Simulation summary

- Ge2MnTe4 (space group R-3m), +1% biaxial strain in the (0001) plane: r2SCAN+rVV10 volume 27.6 Å3/atom
- rock-salt ThS: PBEsol calculated bandgap 0.00 eV [experiment: band gap = 0 eV (a metal, no gap)]
- SnVS2Se2 (space group P-3m1): rVV10 ρ 4.823 g/cm3, mean nearest-neighbour distance 2.580 Å, lattice parameter a 3.621 Å, c-axis lattice parameter 11.88 Å, mean bond length between the Sn site and its 6 nearest neighbours 2.593 Å
- orthorhombic Sr₂Sn (space group Pnma): MACE-MPA-0 (machine-learned potential) volume 37.8 Å3/atom [experiment: volume = 37.95 Å³/atom (diffraction)]
- orthorhombic Ti₃Ag₃Au (space group Cmmm), (010) plane strained biaxially by -1.6%: PBEsol lattice parameter a 4.611 Å, lattice constant b 21.33 Å, c-axis lattice parameter 4.612 Å, ρ 9.723 g/cm3, mean nearest-neighbour distance 2.732 Å, minimum distance from Au to its nearest neighbors 2.716 Å
- HfTi2Pt4Sb4 (space group Ama2): PBEsol+DMFT largest local d moment surviving at long times in the paramagnet 0.000 μB, maximum short-time (τ = 0) d-shell moment 1.586 μB
- B4BiAsSb2 (space group Amm2), +1.6% biaxial strain in the (001) plane, other dimensions held: PBEsol calculated min. direct gap 0.368 eV
- trigonal NaTi₂Cl₆ (space group P3̄1m): LDA maximum spin magnetic moment on a single atom 1.111 μB
- trigonal Gd₂Pd₆In (space group P3̄m1): PBEsol spin polarisation in the vicinity of the Fermi level -3.26 %, maximum spin magnetic moment on a single atom 6.974 μB
- monoclinic Pt₂Ge₂TeSe (space group P2₁), uniaxial strain ε = -2% along [010]: evGW0@r2SCAN calculated bandgap 0.92 eV
- KTaO3 (space group Pm-3m): LDA conduction-band effective mass 0.37 m0 [experiment: electron mass = 0.69 m_e (perovskite)]
- BaSr4Y4 (space group I4/mmm): vdW-DF3-opt2 calculated bandgap 0.00 eV
- tetragonal SrSb₄O₆Br₂ (space group I4/mmm): r2SCAN+D3(BJ) formation energy from the elements -1.59 eV per atom
- tetragonal CoNi₂Si₂ (space group I4/mmm), in the WNi₂Si₂ lattice: HSE06 maximum spin magnetic moment on a single atom 1.872 μB
- hexagonal Gd₂O₃ (space group P3̄m1): r2SCAN total magnetic moment per atom 2.80 μB/atom
- tetragonal Pt₂Cu₃Al₅ (space group P4/mmm), uniaxial strain ε = +1.2% along [110]: MACE-MPA-0 (machine-learned potential) E_strained − E_unstrained 0.648 meV per atom, uniaxial stress (tension positive) 1.240 GPa